Compound; Symmetry; Case; Method; Result; observed
Cs2AgBiBr6; Fm-3m; -2.4% biaxial strain in the (001) plane, other dimensions held; GGA-PBEsol; "total energy per atom referenced to zero strain 9.208 meV per atom; average in-plane normal stress (+ tensile, − compressive) -1.868 GPa"; -
h-BN; -; ε_[11-20] = -0.8%, uniaxial; rev-vdW-DF2; lowest optical phonon frequency at Γ (imaginary shown as negative) 34.69 cm^-1; -
AlTaO4; C2/m; -2% (001) biaxial strain; GGA-PBEsol; V/N 11 Å³ per atom; unstrained AlTaO4 (C2/m): volume 11.73 Å³/atom (diffraction)
TaPbS2; P63/mmc; -0.8% biaxial strain in the (0001) plane; GGA-PBE; average in-plane normal stress (+ tensile, − compressive) -1.458 GPa; -
Hf3SnS8; -; sheet; HSEsol; computed band-gap energy 0.8 eV; -
Rh2O3; R-3c; +3% biaxial strain in the (0001) plane, other dimensions held; r2SCAN+D3(BJ); computed lowest direct bandgap 1.053 eV; unstrained Rh2O3 (III, Pbca): band gap 1.2 eV
ordered Cd0.5Hg0.5S0.5Te0.5; P3m1; -0.8% (0001) biaxial strain; r²SCAN; lowest optical phonon frequency at Γ (imaginary shown as negative) 20.24 cm^-1; -
Au4N3Br2Cl; C2; +3% uniaxial strain along [100], other dimensions held; SevenNet-0 (machine-learned potential); uniaxial stress σ (positive in tension) 0.905 GPa; -